Calculated properties

a rhombohedral InBP<sub>2</sub>(11-20) slab [#160] (film thickness 5.4 Å) was studied in GGA-PBEsol, where its valence band maximum below the vacuum level equals 4.29 eV.
Within HSE06@PBE, a rhombohedral K<sub>4</sub>ZnP<sub>2</sub>(11-20) slab [#166] (film thickness 11.3 Å) is found to have a valence band maximum below the vacuum level of 3.15 eV.
Within HSEsol, a (11-20)-oriented slab of ordered GaP<sub>0.5</sub>Sb<sub>0.5</sub> (thickness ≈ 8 Å, As substituted for the outermost Sb) is found to have a valence band maximum below the vacuum level of 5.58 eV.
The (010) surface of monoclinic Ge<sub>2</sub>Sb<sub>2</sub>Te<sub>5</sub> (GST) [#8] (film thickness 6.0 Å) was studied in r²SCAN, where its valence band maximum below the vacuum level equals 4.62 eV.
Within HSE06, a tetragonal PbSbO<sub>2</sub>Br(100) slab [#107] (film thickness 7.9 Å) is found to have a valence band maximum below the vacuum level of 6.15 eV.
Within PBE0@PBE, a sheet of alpha-GeSe [Pnma] (2 layers) is found to have a valence band maximum below the vacuum level of 5.06 eV. Experimentally, GeSe (orthorhombic (GeS-type, Pnma)) has an ionisation energy of 5.47 eV (photoemission).
A two-dimensional crystal of monoclinic GaSe (gallium selenide) [#12] (2L) was studied in r2SCAN+D3(BJ), where its valence band maximum below the vacuum level equals 5.34 eV. In experiments on GaSe (P-6m2), the ionisation energy is 5.4 eV (ultraviolet photoemission in ultrahigh vacuum).
The (010) surface of GeSi3 [Imm2] (19.2 Å film, hydrogen-capped) was studied in r²SCAN, where its valence band maximum below the vacuum level equals 4.51 eV.
Within AM05, the (10-10) surface of Al6As5P [P31m] (18.1 Å film) is found to have a valence band maximum below the vacuum level of 5.27 eV.
a zincblende gallium antimonide(110) slab (film thickness 13.0 Å) was studied in PBEsol+D3(BJ), where its valence band maximum below the vacuum level equals 4.40 eV. As measured, it has an ionisation energy of 4.76 eV (single crystal, (110) face, photoelectric threshold).
Within HSE06, the (11-20) surface of In2GaPAs2 [P3m1] (6.3 Å film) is found to have a valence band maximum below the vacuum level of 5.49 eV.
The (10-10) surface of w-BN [P63mc] (6.6 Å film) was studied in r²SCAN, where its valence band maximum below the vacuum level equals 5.89 eV.
a tetragonal ordered Sn<sub>0.5</sub>Si<sub>0.5</sub>O<sub>2</sub>(100) slab [#82] (film thickness 8.0 Å) was studied in LDA, where its valence band maximum below the vacuum level equals 8.70 eV.
The (100) surface of InAl2As2Sb [Imm2] (8.4 Å film) was studied in r2SCAN+D3(BJ), where its valence band maximum below the vacuum level equals 5.22 eV.
Within GGA-PBEsol, a trigonal ordered Mg<sub>0.5</sub>Zn<sub>0.5</sub>Te(11-20) slab [#156] (film thickness 8.8 Å) is found to have a valence band maximum below the vacuum level of 5.62 eV.
A (0001) film of SiO2 (about 7 Å thick, with S for the outermost O) was studied in GGA-PBEsol, where its valence band maximum below the vacuum level equals 7.13 eV.